DFT results

## FeInY [C2/m], under an applied pressure of 8 GPa
GGA-PBEsol results
magnetic moment per atom: 0.1 μB/atom

## CuInSn [F-43m], -1% uniaxial strain along [100]
r²SCAN results
density of states within about 0.2 eV of the Fermi energy: 0.339 states/eV per atom
Fermi-surface average of v$_{F}$: 11.84 10⁵ m/s

## AgCu$_{4}$Ir$_{3}$ [Cm]
SevenNet-0 (machine-learned potential) results
remark: without LO-TO splitting
top zone-centre optical mode: 247 cm-1

## ordered Ga$_{0.5}$Al$_{3.5}$NAs$_{3}$ [Pm]
LAK results
density of states within about 0.4 eV of the Fermi energy: 0.068 states/eV per atom

## CoFe [P$\bar{3}$m1]
r²SCAN results
remark: not the ground state
crystallographic density D$_{x}$: 8.391 g/cm3
mean nearest-neighbour distance: 2.465 Å
cell length a: 2.495 Å
unit-cell parameter c: 8.426 Å
⟨d⟩ from the Fe site to its 12 NNs: 2.547 Å
measured: CoFe (wairauite, Pm-3m): density 8.23 g/cm³ (calculated from X-ray cell)

## Au$_{6}$LaSi$_{2}$ [P4/mmm], (001) in-plane biaxial strain of +1.6%
GGA-PBEsol results
remark: doubtful
elastic strain energy: 1.326 meV atom⁻¹

## BaHgIn [P63/mmc]
GGA-PBEsol results
ΔE$_{f}$: -0.5 eV/atom

## F$_{6}$PaRb [Cmme], under an applied pressure of 2.5 GPa
r²SCAN results
remark: doubtful
electron effective mass: 6.68 m_0

## Ge5S3Te2 [Immm]
PET-MAD-S 1.6 (machine-learned potential) results
V/N: 23 Å³ per atom

## InPRb [C2/m]
r²SCAN results
ΔE$_{f}$: -0.5 eV/atom

## Au$_{6}$InLa$_{2}$ [Fm$\bar{3}$m]
PET-MAD-S 1.6 (machine-learned potential) results
longitudinal sound velocity v$_{l}$ (polycrystalline): 2.949 km/s
speed of sound (shear waves, polycrystal): 0.985 km/s
Θ$_{D}$ (elastic): 117.0 K

## SrBi2O6 [P-31m], +3% uniaxial strain along [11-20], other dimensions held
MS1 results
median optical transition energy: 6.681 eV
elastic strain energy: 6.715 meV atom⁻¹
uniaxial stress (tension positive): 4.750 GPa

## PtNi3 [I4/mmm], spins ferromagnetic
SCAN+rVV10 results
density of states within about 0.4 eV of the Fermi energy: 1.063 states/eV per atom
spin polarization near the Fermi level: -69.72 %
maximum local spin moment: 0.893 μB

## BiCs$_{3}$CuRb$_{2}$Sb [R3m], under an applied pressure of 6 GPa
GLLB-SC results
calculated E$_{g}$: 2.4 eV

## anatase-type O$_{2}$Zr
SevenNet-0 (machine-learned potential) results
V/N: 15 Å³ per atom
measured: O2Zr (P21/c): volume 11.73 Å³/atom (298 K, diffraction)

## ordered GaP$_{0.5}$As$_{0.5}$ [Cm], +3% (010) biaxial strain, out-of-plane dimension fixed
r²SCAN results
remark: without LO-TO splitting
top zone-centre optical mode: 338 cm-1

## FeSi2 [Fm-3m]
r²SCAN results
ΔE$_{f}$: -0.1 eV/atom
measured: FeSi2 (β-lebeauite, Cmce): formation enthalpy -19.4 kcal/mol (298 K)

## TiMn4Al [F-43m], -3% biaxial strain in the (111) plane
vdW-DF-cx results
density of states within about 0.2 eV of the Fermi energy: 1.216 states/eV per atom
elastic strain energy: 25.53 meV atom⁻¹
mean in-plane stress (negative in compression): -11.73 GPa

## CrHfN$_{3}$V [P3m1]
PBEsol+SOC results
density of states within about 0.2 eV of the Fermi energy: 0.468 states/eV per atom
maximum local spin moment: 2.240 μB
maximum on-site orbital magnetic moment (absolute value): 0.023 μB

## chalcopyrite-type Sb$_{2}$SnZn, under uniaxial strain of +0.8% in the [110] direction
GGA-PBEsol results
elastic strain energy: 0.382 meV atom⁻¹
uniaxial stress (tension positive): 0.507 GPa

## Mn$_{2}$NiPdSb$_{2}$ [R3m], (0001) in-plane biaxial strain of +2%
DFT-LDA results
magnetic moment per atom: 1.3 μB/atom

## Al$_{5}$NiRu$_{4}$ [C2/m], lattice fixed to that of Ru$_{4}$NiSi$_{5}$
SevenNet-l3i5 (machine-learned potential) results
bulk modulus B$_{0}$: 259 GPa

## LuCuO2 [R-3m]
MACE-MPA-0 (machine-learned potential) results
V/N: 15 Å³ per atom

## ordered Cs$_{2}$KSb$_{0.5}$P$_{0.5}$ [P$\bar{6}$m2]
GGA-PBEsol results
Voigt–Reuss–Hill shear modulus: 5.85 GPa
polycrystalline Young's modulus (Hill): 15.12 GPa
elastic tensor component C$_{11}$: 20.61 GPa
elastic tensor component C$_{12}$: 10.06 GPa
elastic tensor component C$_{13}$: 6.05 GPa

## Ag$_{4}$CoNi$_{2}$Pt [I4mm]
r²SCAN results
softest optical mode frequency at q = 0 (negative if unstable): 75.12 cm-1

## LaNa3Te3 [R-3]
r2SCANh results
calculated E$_{g}$: 3.1 eV

## CrSi$_{6}$V$_{2}$ [C222], (100) in-plane biaxial strain of +2%
PET-OMat-S (machine-learned potential) results
V/N: 13 Å³ per atom

## ordered Zr$_{0.75}$Ti$_{0.25}$S$_{0.5}$Se$_{1.5}$ [C2/m]
HSE06+D3(BJ) results
remark: doubtful: it includes the strain energy of another functional's geometry
ΔE$_{f}$: -1.5 eV/atom

## InGeBi [Cm]
HSE results
density of states within about 0.2 eV of the Fermi energy: 0.372 states/eV per atom

## CuLa$_{3}$S$_{7}$Zr [P6$_{3}$]
PET-OMat-S (machine-learned potential) results
elastic tensor component C$_{44}$: 5.08 GPa
Poisson's ratio from the Hill-averaged bulk and shear moduli: 0.426
longitudinal sound velocity v$_{l}$ (polycrystalline): 3.715 km/s
speed of sound (shear waves, polycrystal): 1.337 km/s
Θ$_{D}$ (elastic): 156.5 K

## C$_{16}$H$_{22}$O$_{8}$ [P$\bar{1}$]
r2SCAN+D3(BJ) results
Voigt–Reuss–Hill shear modulus: 5.86 GPa
polycrystalline Young's modulus (Hill): 15.00 GPa
Poisson's ratio from the Hill-averaged bulk and shear moduli: 0.280

## Cd5NiO6 [P31m]
optB88-vdW+U results
remark: doubtful: the run may have ended in a false, metastable or unconverged electronic or spin state
magnetic moment per atom: 0.2 μB/atom